Calculated properties

[PBEsol] Sc2GaBN4 (Imm2, #44): density = 4.648 g/cm³, mean distance to the nearest neighbour = 1.813 Å, lattice constant a = 4.484 Å, lattice constant b = 4.501 Å, lattice constant c = 16.04 Å, mean distance from the B site to its 6 nearest neighbours = 2.023 Å
[PBE+D3(BJ)] SbB3N4 (Imm2, #44): density = 3.346 g/cm³, mean distance to the nearest neighbour = 1.480 Å, lattice constant a = 2.638 Å, lattice constant b = 12.85 Å, lattice constant c = 6.155 Å, mean distance from the Sb site to its 3 nearest neighbours = 2.236 Å
[PBEsol] Mg6ZnSe7 (R-3m, #166): density = 4.540 g/cm³, mean distance to the nearest neighbour = 2.706 Å, lattice constant a = 3.837 Å, lattice constant c = 65.76 Å, mean distance from the Se site to its 6 nearest neighbours = 2.713 Å
[r²SCAN] TaVCN (P-6): density = 10.01 g/cm³, mean distance to the nearest neighbour = 2.024 Å, lattice constant a = 5.100 Å, lattice constant c = 5.700 Å, mean distance from the V site to its first shell of neighbours = 2.054 Å
[PBE] lithium manganese phosphate (LiMnPO4) (Fdd2, #43) (remark: not the ground state): density = 3.381 g/cm³, mean distance to the nearest neighbour = 1.705 Å, lattice constant a = 5.787 Å, lattice constant b = 11.25 Å, lattice constant c = 9.462 Å, shortest distance from Mn to another atom = 2.063 Å; vs measured: LiMnPO4 (lithiophilite, Pnma): density 3.34 g/cm³ (specific gravity)
[PBE] Ta12Pt2AgAl (P2/m): density = 15.88 g/cm³, mean distance to the nearest neighbour = 2.664 Å, lattice constant a = 7.362 Å, lattice constant b = 5.197 Å, lattice constant c = 7.368 Å, β of the conventional cell = 90.16 °
[PBE] ZrVN2 (P-6m2): density = 6.818 g/cm³, mean distance to the nearest neighbour = 2.152 Å, lattice constant a = 2.984 Å, lattice constant c = 5.374 Å, mean distance from the V site to its 6 nearest neighbours = 2.117 Å
[PBE+D3(BJ)] NbMoS2Se2 (P-6m2, #187): density = 5.937 g/cm³, mean distance to the nearest neighbour = 2.499 Å, lattice constant a = 3.277 Å, lattice constant c = 12.35 Å, mean distance from the Mo site to its 6 nearest neighbours = 2.430 Å
[PBE] cubic ETO, under uniaxial strain of +2% in the [110] direction: density = 6.728 g/cm³, mean distance to the nearest neighbour = 2.125 Å, shortest distance from O to its first shell of neighbours = 1.956 Å, longest distance from O to its first shell of neighbours = 1.978 Å, mean transverse strain = -0.521 %; vs measured: unstrained EuTiO3 (perovskite type, Pm-3m): density 6.952 g/cm³ (X-ray cell volume)
[PBE] antiperovskite CdCNi3: density = 8.672 g/cm³, mean distance to the nearest neighbour = 2.090 Å, lattice constant a = 3.861 Å, mean distance from the Cd site to its 12 nearest neighbours = 2.730 Å; vs measured: a = 3.844 Å (cubic anti-perovskite)
[PBE] ordered BaHf0.5Zr0.5O3 (Fm-3m, #225), under uniaxial strain of +1.5% in the [110] direction: density = 7.028 g/cm³, mean distance to the nearest neighbour = 2.277 Å, shortest distance from Hf to its first shell of neighbours = 2.094 Å, longest distance from Hf to its first shell of neighbours = 2.110 Å, mean transverse strain = -0.359 %
[PBEsol] LuIn3 (Pm-3m, #221): density = 9.314 g/cm³, mean distance to the nearest neighbour = 3.199 Å, lattice constant a = 4.524 Å, mean distance from the Lu site to its 12 nearest neighbours = 3.199 Å; vs measured: a = 4.553 Å (diffraction)
[r²SCAN] AgIn (Pm-3m): density = 8.887 g/cm³, mean distance to the nearest neighbour = 3.001 Å, lattice constant a = 3.465 Å, mean distance from the In site to its 8 nearest neighbours = 3.001 Å
[PBEsol] ordered Rb0.5Li0.5Ta0.5Nb0.5O3 (R3m, #160): density = 5.989 g/cm³, mean distance to the nearest neighbour = 1.997 Å, lattice constant a = 5.619 Å, lattice constant c = 14.06 Å, mean distance from the Rb site to its 12 nearest neighbours = 2.834 Å
[PBE] cubic perovskite SnTiO3: density = 5.794 g/cm³, mean distance to the nearest neighbour = 2.137 Å, lattice constant a = 3.947 Å, mean distance from the Sn site to its 12 nearest neighbours = 2.791 Å
[PBEsol] Ba2TiTe4 (I4/mmm, #139): density = 5.734 g/cm³, mean distance to the nearest neighbour = 2.908 Å, lattice constant a = 5.266 Å, lattice constant c = 17.40 Å, mean distance from the Ti site to its 6 nearest neighbours = 2.708 Å
[PBEsol] SrSnHf2O6 (P4/mmm): density = 7.865 g/cm³, lattice constant a = 4.113 Å
[PBE] CaSnTi2O6 (Amm2, #38): density = 4.378 g/cm³, mean distance to the nearest neighbour = 1.958 Å, lattice constant a = 3.731 Å, lattice constant b = 7.570 Å, lattice constant c = 9.414 Å, mean distance from the Sn site to its 4 nearest neighbours = 2.278 Å
[r²SCAN] AuCu3-type ThSn3 (Pm-3m): density = 9.140 g/cm³, mean distance to the nearest neighbour = 3.355 Å, lattice constant a = 4.745 Å, mean distance from the Sn site to its 12 nearest neighbours = 3.355 Å; vs measured: density 9.3 g/cm³ (L12, 298 K, X-ray powder diffraction), a = 4.721 Å (diffraction)
[PBEsol] KVSe2 (R3m, #160): density = 4.489 g/cm³, mean distance to the nearest neighbour = 2.721 Å, lattice constant a = 3.777 Å, lattice constant c = 22.27 Å, mean distance from the V site to its 6 nearest neighbours = 2.569 Å
[PBE] NaCl-type lanthanum antimonide, +1% isotropic strain within the (001) plane: density = 6.066 g/cm³, mean distance to the nearest neighbour = 3.265 Å, shortest distance from Sb to its first shell of neighbours = 3.265 Å, longest distance from Sb to its first shell of neighbours = 3.306 Å, strain normal to the (001) plane = -0.242 %
[PBEsol] GaGeInO4 (R3m, #160): density = 5.849 g/cm³, mean distance to the nearest neighbour = 2.022 Å, lattice constant a = 3.300 Å, lattice constant c = 29.00 Å, mean distance from the Ge site to its 4 nearest neighbours = 2.236 Å
[LDA] Ba2ZrSnO6 (Fm-3m, #225): density = 6.855 g/cm³, mean distance to the nearest neighbour = 2.230 Å, lattice constant a = 8.255 Å, mean distance from the Sn site to its 6 nearest neighbours = 2.057 Å
[PBEsol] InAlO3 (I4/mcm, #140): density = 6.354 g/cm³, mean distance to the nearest neighbour = 1.938 Å, lattice constant a = 5.252 Å